HISS gives Pd3Al (P63/mmc) a min. optical phonon freq. at Γ (imag. as negative) of -86.06 1/cm. HSE06 predicts that YBiO2Se (Cmcm) ((100) in-plane biaxial strain of +2.4%) has a unit cell dimension a of 5.374 Å, a b of 12.37 Å, a c-axis lattice parameter of 5.566 Å, a ρ_calc of 7.343 g/cm^3, an average nearest-neighbor distance ⟨dNN⟩ of 2.471 Å and a distance from oxygen to the closest atom in its first coordination shell of 2.260 Å. MACE-MPA-0 (machine-learned potential) gives rock-salt PbTe (Fm-3m) a mean atomic volume of 35.4 Å^3/atom. When it is measured, the volume is 33.73 Å³/atom (diffraction). HSE06 gives BaCu2TiS4 (I222) (at 3 GPa) a mean atomic volume of 21.4 Å^3/atom. r2SCAN gives NpAu2Sn2 (I4/mmm) (remark: not the ground state) a total magnetic moment per atom of 0.83 μB/atom. PBEsol predicts that ScTa3O9 (Pnma) has a mean atomic volume of 11.0 Å^3/atom. RPA@r2SCAN gives LiPtSn (F-43m) a ΔHf of -0.53 eV atom⁻¹. HSE06 gives Rb2NaNF6 (Fm-3m) a calculated E_gap of 4.25 eV. HSE06 gives K2UO4 (I4/mmm) ((100) in-plane biaxial strain of +3%) a calculated E_gap of 3.90 eV. GAM predicts that U3Si (I4/mcm) (+1.2% biaxial strain in the (100) plane) has an electronic density of states near the Fermi level (within about 0.2 eV) of 2.574 states/eV per atom. BEEF-vdW predicts that TiVPtS6 (Cm) ((010) in-plane biaxial strain of -3%) has a mean atomic volume of 19.6 Å^3/atom. r2SCAN+D4 predicts that LaCuOSe (P4/nmm) (remark: without LO-TO splitting) has a top zone-centre optical mode of 446 1/cm. DD-RSH-CAM gives K7Ag5Sb4O16 (P2) a calculated E_gap of 3.74 eV. MN15-L gives Nb3Cr5 (Im-3m) an electronic density of states near the Fermi level (within about 0.2 eV) of 0.630 states/eV per atom. PBEsol gives LiIn2Te3I (Cm) an orientationally averaged effective hole mass (harmonic average) of 0.371 m_0. LDA predicts that CSe2 (Pa-3) (at 4 GPa) has a calculated E_gap of 1.72 eV.